CeRhIn5 (space group P4/mmm) by revPBE -> a 4.751 angstrom, lattice parameter c 7.634 angstrom; vs measured: a = 4.652, c = 7.544 Å (single crystal, single-crystal X-ray diffraction)
Ba3P3O10Cl (space group Pca21, no. 29) by PBE0 -> a 14.332 angstrom, lattice parameter b 5.622 angstrom, lattice parameter c 14.241 angstrom; vs measured: a = 14.277, b = 5.597, c = 14.159 Å (293 K, diffraction, on the paper's own axes)
Li (metallic lithium) (space group Im-3m, no. 229) by optB86b-vdW -> a 3.442 angstrom; vs measured: a = 3.509 Å (bcc, 293 K)
zinc-blende GaSb (space group F-43m) by r2SCAN+D4 -> a 6.105 angstrom; vs measured: a = 6.095 Å (diamond-like)
EuRu4Sb12 (space group Im-3, no. 204) by HSE06+D3 -> a 9.146 angstrom; vs measured: a = 9.282 Å (X-ray diffraction)
KSb (space group P21/c, no. 14) by rVV10 -> a 7.209 angstrom, lattice parameter b 7.011 angstrom, lattice parameter c 13.434 angstrom, β 115.34 deg; vs measured: a = 7.156, b = 6.917, c = 13.355 Å (diffraction, on the paper's own axes)
Ni2TiSn (space group Fm-3m) by PBE0 -> a 6.053 angstrom; vs measured: a = 6.09 Å (L2_1)
CuInTe2 (space group I-42d) by AM05 -> a 6.199 angstrom, lattice parameter c 12.432 angstrom; vs measured: a = 6.179, c = 12.36 Å (tetragonal)
Ba3NiTa2O9 (barium nickel tantalate) (space group P-3m1, no. 164) by PBE+D3 -> a 5.757 angstrom, lattice parameter c 7.086 angstrom; vs measured: a = 5.755, c = 7.075 Å (diffraction)
Be2C (space group Fm-3m) by rev-vdW-DF2 -> a 4.320 angstrom; vs measured: a = 4.342 Å (fluorite type)
Pd2ZrSn (space group Fm-3m, no. 225) by B3LYP -> a 6.679 angstrom; vs measured: a = 6.561 Å (cubic MnCu2Al-type full Heusler, 300 K, powder XRD)
Ba3ThSe7 (space group Imm2) by MS2 -> a 5.816 angstrom, lattice parameter b 12.510 angstrom, lattice parameter c 9.562 angstrom
EuGa2Se4 (space group Fddd) by optB86b-vdW -> a 12.833 angstrom, lattice parameter b 21.164 angstrom, lattice parameter c 21.331 angstrom; vs measured: a = 12.736, b = 21.336, c = 21.579 Å (diffraction, on the paper's own axes)
high-temperature germanium(IV) sulfide by MS2 -> a 6.768 angstrom, lattice parameter b 16.302 angstrom, lattice parameter c 12.547 angstrom, β 91.13 deg; vs measured: a = 6.695, b = 16.037, c = 11.423 Å (monoclinic layered, single crystal, 300 K, single-crystal X-ray diffraction, on the paper's own axes)
zinc-blende CdS (space group F-43m) by optB86b-vdW -> a 5.866 angstrom; vs measured: a = 5.818 Å
Fe2As (diiron arsenide) (space group P4/nmm, no. 129) by r2SCAN+D4 -> a 3.811 angstrom, lattice parameter c 5.704 angstrom; vs measured: a = 3.63, c = 5.97 Å (Cu2Sb type)
CoB (space group Pnma) by MS2 -> a 5.181 angstrom, lattice parameter b 3.025 angstrom, lattice parameter c 3.887 angstrom; vs measured: a = 5.25, b = 3.042, c = 3.956 Å (powder X-ray diffraction, on the paper's own axes)
alabandite (manganese monosulfide) by r2SCAN+D4 -> a 5.144 angstrom; vs measured: a = 5.21 Å (NaCl type (B1), 299 K)
Bi4O3(BO3)2 (space group P21/c, no. 14) by revPBE+D3 -> a 11.232 angstrom, lattice parameter b 6.552 angstrom, lattice parameter c 11.157 angstrom, β 90.26 deg
hcp erbium metal by LDA -> a 3.444 angstrom, lattice parameter c 5.365 angstrom; vs measured: a = 3.559, c = 5.595 Å (hexagonal close-packed)
pyrochlore Sn2Ta2O7 by vdW-DF3-opt2 -> a 10.655 angstrom; vs measured: a = 10.475 Å (pyrochlore, powder)
hcp yttrium by BEEF-vdW -> a 3.655 angstrom, lattice parameter c 5.672 angstrom; vs measured: a = 3.65, c = 5.741 Å (hcp, 298 K)
CaZn2N2 (space group P-3m1, no. 164) by MS2 -> a 3.436 angstrom, lattice parameter c 5.958 angstrom; vs measured: a = 3.464, c = 6.01 Å (powder X-ray diffraction)
tetragonal SrC2 (space group I4/mmm) by optB88-vdW -> a 4.084 angstrom, lattice parameter c 6.788 angstrom; vs measured: a = 4.11, c = 6.68 Å (tetragonal)
hexagonal La2O3 (space group P-3m1) by optB88-vdW -> a 3.937 angstrom, lattice parameter c 6.131 angstrom; vs measured: a = 3.938, c = 6.142 Å (hexagonal)
Tl3CuNb2Se12 (space group P21/c, no. 14) by rVV10 -> a 9.615 angstrom, lattice parameter b 13.432 angstrom, lattice parameter c 17.258 angstrom, β 117.31 deg
hexagonal InGaO3 (space group P63/mmc) by r2SCAN+D3 -> a 3.313 angstrom, lattice parameter c 12.014 angstrom; vs measured: a = 3.31, c = 12.039 Å (database record of J. Inorg. Nucl. Chem. 30)
ZrCl3 (zirconium(III) chloride) (space group P63/mcm, no. 193) by B3LYP (remark: it relaxed far from the starting structure) -> a 10.433 angstrom, lattice parameter c 6.179 angstrom; vs measured: a = 6.383, c = 6.139 Å
LiNb3O8 (lithium triniobate) (space group P21/c, no. 14) by revPBE -> a 7.666 angstrom, lattice parameter b 5.098 angstrom, lattice parameter c 15.660 angstrom, β 106.64 deg; vs measured: a = 7.456 Å (powder X-ray diffraction, on the paper's own axes)
CeB4 (cerium tetraboride) (space group P4/mbm, no. 127) by r2SCAN+D4 -> a 7.157 angstrom, lattice parameter c 4.061 angstrom; vs measured: a = 7.205, c = 4.09 Å (UB4 type, X-ray diffraction)
Li3N (space group P6/mmm) by r2SCANh -> a 3.599 angstrom, lattice parameter c 3.848 angstrom; vs measured: a = 3.658, c = 3.873 Å (time-of-flight powder neutron diffraction)
c-trizirconium tetranitride (space group I-43d, no. 220) by r2SCAN+rVV10 -> a 6.756 angstrom; vs measured: a = 6.74 Å (powder)